Simulation summary

Ta7W [C2/m] (+2.25% shear strain between [010] and [001]) was studied in PET-OMat-S (machine-learned potential), where its strain energy equals 1.289 meV atom⁻¹ and its τ_shear equals 0.988 GPa.
Within DFT (r2SCAN), AuNiS2 [#13] is found to have a formation energy from the elements of -0.28 eV/atom.
PtTa2Te5Se [#8] was studied in optB88-vdW, where its theoretical electronic band gap equals 0.00 eV.
Within DFT (PBEsol), Co2NiGa [#123] is found to have a formation energy from the elements of -0.14 eV/atom.
WZrSTe3 [#156] was studied in rVV10, where its B_0 equals 35 GPa.
Within PET-MAD-S 1.6 (machine-learned potential), Ag2GeS3 [#36] (under uniaxial strain of -2.4% in the [010] direction) is found to have a strain energy of 1.525 meV atom⁻¹ and a uniaxial stress (tension positive) of -0.877 GPa.
ordered AlP0.5As0.5 [#160] ((10-10) plane strained biaxially by -2.4%, remaining dimensions unchanged) was studied in GW (G0W0 from r2SCAN), where its theoretical electronic band gap equals 2.02 eV.
Within DFT (PBEsol), Cs4RbCuSb2 [#166] (under uniaxial strain of +2% in the [1-100] direction) is found to have an atomic volume of 42.3 Å3/atom.
Fe5Ni4Si3 [#44] (Imm2 ordered phase, 83% dissimilar pairs) was studied in DFT (r2SCAN) (remark: doubtful: it includes the strain energy of another functional's geometry), where its formation energy from the elements equals -0.15 eV/atom.
Within DFT-LDA, RbKCo4Te4 [C2/m] (spins ferromagnetic) is found to have a theoretical electronic band gap of 0.00 eV.
Within DFT (r2SCAN), TaAu3Ni [#15] is found to have an average distance from the Ta site to its 12 nearest neighbors of 2.821 Å.
MgO (magnesium oxide) was studied in QSGW, where its theoretical minimum vertical band gap equals 8.954 eV. When MgO (Fm-3m) is measured, the band gap is 7.8 eV.